DFT results

Within r2SCAN+rVV10 shifted to the HSE06 gap, LiTlTcBr6 (P-31c, #163) is found to have a real part of the refractive index at 589 nm with the electric field perpendicular to c of 2.57 and a refractive index along the c axis at 589 nm of 2.71.
Within r2SCAN shifted to the HSE06 gap, Bi2GeO5 (C2/c, #15) is found to have an index of refraction at 589 nm approximately perpendicular to the bc-plane of 2.21, an index of refraction along b at a wavelength of 589 nm of 2.21 and a 589 nm refractive index for polarization 7° off the c-axis of 2.25.
Ac2NiO4 (I4/mmm, #139) was studied in r2SCAN+U shifted to the HSE06 gap, where its real part of the refractive index at 589 nm with the electric field perpendicular to c equals 2.14 and its refractive index along the c axis at 589 nm equals 2.17.
Within r2SCAN+U shifted to the HSE06 gap, Mg4FeO5 (P-1, #2) is found to have an index of refraction at 42° to the a-axis for a wavelength of 589 nm of 1.81, a 589 nm refractive index for polarization 20° off the c-axis of 1.82 and a principal refractive index at 589 nm (36° from b) of 1.82.
MnZrO4 (P2/c) was studied in r2SCAN+U shifted to the HSE06 gap, where its index of refraction along b at a wavelength of 589 nm equals 2.45, its 589 nm refractive index for polarization 39° off the c-axis equals 2.47 and its index of refraction at 48° to the a-axis for a wavelength of 589 nm equals 2.62.
lithium metathiogermanate (Cmc21, #36) was studied in r2SCAN shifted to the HSE06 gap, where its index of refraction along a at a wavelength of 589 nm equals 2.21, its index of refraction along b at a wavelength of 589 nm equals 2.17 and its refractive index along the c axis at 589 nm equals 2.24.
AuNb(PO4)2 (C2/m, #12) was studied in r2SCAN shifted to the HSE06 gap, where its index of refraction along b at a wavelength of 589 nm equals 1.88, its index of refraction at 10° to the a-axis for a wavelength of 589 nm equals 1.90 and its 589 nm refractive index for polarization 24° off the c-axis equals 1.93.
TlPmMo2O8 (P4/nnc, #126) was studied in r2SCAN shifted to the HSE06 gap, where its real part of the refractive index at 589 nm with the electric field perpendicular to c equals 2.14 and its refractive index along the c axis at 589 nm equals 2.18.
Within r2SCAN+U shifted to the HSE06 gap, Sr4Mn3O10 (I4/mmm) is found to have a real part of the refractive index at 589 nm with the electric field perpendicular to c of 2.73 and a refractive index along the c axis at 589 nm of 2.62.
KNa2AsBr6 (R3, #146) was studied in r2SCAN+rVV10 shifted to the HSE06 gap, where its real part of the refractive index at 589 nm with the electric field perpendicular to c equals 2.09 and its refractive index along the c axis at 589 nm equals 2.10.
C4H18N2O9P2 (P-1, #2) was studied in r2SCAN+rVV10 shifted to the HSE06 gap, where its index of refraction at 41° to the a-axis for a wavelength of 589 nm equals 1.53, its 589 nm refractive index for polarization 39° off the c-axis equals 1.55 and its principal refractive index at 589 nm (41° from b) equals 1.56.
Within r2SCAN shifted to the HSE06 gap+SOC, Bi3NbO7 (P-1) is found to have a 589 nm refractive index for polarization 30° off the c-axis of 2.54, a principal refractive index at 589 nm (43° from b) of 2.58 and an index of refraction at 50° to the a-axis for a wavelength of 589 nm of 2.60.
When SrCO3 (Pnma) is measured, the refractive index is 1.61 (at 589 nm). strontium carbonate (C2/m, #12) was studied in r2SCAN shifted to the HSE06 gap, where its 589 nm refractive index for polarization 31° off the c-axis equals 1.52, its index of refraction along b at a wavelength of 589 nm equals 1.67 and its index of refraction at 54° to the a-axis for a wavelength of 589 nm equals 1.70.
Within r2SCAN+rVV10 shifted to the HSE06 gap, C12H25NO5 (P1, #1) is found to have a 589 nm refractive index for polarization 24° off the c-axis of 1.54, a principal refractive index at 589 nm (7° from b) of 1.58 and an index of refraction at 26° to the a-axis for a wavelength of 589 nm of 1.61.
C13H10N4S (C2/c, #15) was studied in r2SCAN+rVV10 shifted to the HSE06 gap, where its refractive index along the c axis at 589 nm equals 1.71, its index of refraction along b at a wavelength of 589 nm equals 2.11 and its refractive index n at 589 nm for polarisation normal to (100) equals 2.23.
Within r2SCAN+rVV10 shifted to the HSE06 gap, TlCaTeI (R3m) is found to have a real part of the refractive index at 589 nm with the electric field perpendicular to c of 2.64 and a refractive index along the c axis at 589 nm of 2.70.
Within r2SCAN shifted to the HSE06 gap, Sm3Si2O6Cl5 (C2/m, #12) is found to have an index of refraction at 11° to the a-axis for a wavelength of 589 nm of 1.73, a 589 nm refractive index for polarization 24° off the c-axis of 1.74 and an index of refraction along b at a wavelength of 589 nm of 1.79.
Within r2SCAN shifted to the HSE06 gap, Na2MgNpSe4 (P2/m, #10) is found to have a 589 nm refractive index for polarization 35° off the c-axis of 2.45, an index of refraction along b at a wavelength of 589 nm of 2.70 and an index of refraction at 16° to the a-axis for a wavelength of 589 nm of 2.74.
When TiNb2O7 (alloy, C2/m) is measured, the refractive index is 2.37 (at 589 nm, spectroscopic ellipsometry). Within r2SCAN shifted to the HSE06 gap, titanium niobium oxide (Cm, #8) is found to have an index of refraction at 15° to the a-axis for a wavelength of 589 nm of 2.26, a 589 nm refractive index for polarization 45° off the c-axis of 2.28 and an index of refraction along b at a wavelength of 589 nm of 2.32.
Within r2SCAN+rVV10 shifted to the HSE06 gap, CsLiTiBr6 (P312, #149) is found to have a real part of the refractive index at 589 nm with the electric field perpendicular to c of 2.10 and a refractive index along the c axis at 589 nm of 2.02.
Li2PuSbSe4 (P2/m, #10) was studied in r2SCAN shifted to the HSE06 gap, where its index of refraction at 589 nm approximately perpendicular to the bc-plane equals 3.22, its 589 nm refractive index for polarization 3° off the c-axis equals 3.45 and its index of refraction along b at a wavelength of 589 nm equals 3.57.
HfHTeBr (R3m, #160) was studied in r2SCAN+rVV10 shifted to the HSE06 gap, where its real part of the refractive index at 589 nm with the electric field perpendicular to c equals 3.46 and its refractive index along the c axis at 589 nm equals 2.90.
RbLiTcCl6 (P-31c, #163) was studied in r2SCAN+rVV10 shifted to the HSE06 gap, where its real part of the refractive index at 589 nm with the electric field perpendicular to c equals 1.87 and its refractive index along the c axis at 589 nm equals 1.85.
RbKHgCl4 (P21/m, #11) was studied in r2SCAN+rVV10 shifted to the HSE06 gap, where its index of refraction along b at a wavelength of 589 nm equals 1.71, its index of refraction at 13° to the a-axis for a wavelength of 589 nm equals 1.74 and its 589 nm refractive index for polarization 31° off the c-axis equals 1.74.